First-principles data

* ordered Sn0.25Si0.75 in P-4m2, #115, +1.8% [100]/[001] shear strain: MS2 calculated bandgap 0.54 eV
* LaYIn2O6 in P3m1, #156: GW (G0W0 from PBE) calculated bandgap 2.50 eV
* In2ClBr in Amm2, on the lattice of Li2ClBr: PBEsol calculated bandgap 0.00 eV
* CrMn3Ge4 in R3, #146, uniaxial ε_[0001] = -3.6%, ε⊥ = 0: PBEsol calculated bandgap 0.00 eV
* ordered Si0.5Sn0.5 in Fm-3m, #225: revPBE calculated bandgap 0.00 eV
* 4H-SiC, under biaxial strain of +0.75% in the (0001) plane: HSE06@PBE calculated bandgap 3.20 eV; vs experiment: unstrained SiC (4H, P63mc): band gap = 3.2 eV (scanning tunnelling spectroscopy)
* orthorhombic CaCl2 in Pnnm, +1.2% biaxial strain in the (010) plane: HSE06@PBE (remark: doubtful: the cell may not be fully relaxed) calculated bandgap 6.83 eV; vs experiment: unstrained CaCl2 (Pnnm): band gap = 10.5 eV (single crystal, XPS and quantum yield)
* TaWReP3 in Cm, #8: WC calculated bandgap 0.00 eV
* InGa5N6 in Cm, #8, under biaxial strain of +1.5% in the (001) plane: HSE06@PBE calculated bandgap 2.38 eV
* Sc5AlN6 in P-6m2: HSE06 calculated bandgap 1.90 eV
* LiAg3 in Cmmm, on the lattice of AuAg3: revPBE calculated bandgap 0.00 eV
* HfV2TiO8 in Pm, #6, pressurized to 8 GPa: rSCAN calculated bandgap 0.50 eV